[r2SCAN] La2NiS [Cmcm]: volume per atom = 24.8 Å³ per atom
[r²SCAN+rVV10] In2Se [P-3m1]: volume per atom = 26.7 Å³ per atom
[r²SCAN+U] Fe2Pt2O7 [P-1]: volume per atom = 10.9 Å³ per atom
[r²SCAN+U] MgTiWO6 [P42nm]: volume per atom = 10.8 Å³ per atom
[r2SCAN] Cd3Te2S [Cmc21]: volume per atom = 31.5 Å³ per atom
[r²SCANh] Al2Zr5O13 [P2/m]: volume per atom = 17.7 Å³ per atom
[r2SCAN] CaAuTiNbO6 [R3]: volume per atom = 12.0 Å³ per atom
[PBEsol] Pt5Si3 [Amm2]: volume per atom = 15.6 Å³ per atom
[r2SCAN] CsInO [Fmmm]: volume per atom = 30.4 Å³ per atom
[r²SCAN+U] CsCr3O8 [Pnma]: volume per atom = 15.5 Å³ per atom; vs measured: volume = 15.12 Å³/atom (diffraction)
[HSE06] beta-hafnium molybdate: volume per atom = 13.0 Å³ per atom
[PBEsol] TiWSi4 [P4/mmm]: volume per atom = 13.6 Å³ per atom
[r2SCAN] chalcopyrite silver indium telluride: volume per atom = 34.1 Å³ per atom; vs measured: volume = 33.02 Å³/atom (diffraction)
[r2SCAN] LaCoSn [P4/nmm]: volume per atom = 24.9 Å³ per atom
[r²SCAN+rVV10] (SF3)(BF4) [R3m]: volume per atom = 14.0 Å³ per atom; vs measured: (SF3)(BF4) (Pnma): volume = 13.77 Å³/atom (diffraction)
[r²SCANh] Li2GeP2 [I-42d]: volume per atom = 18.6 Å³ per atom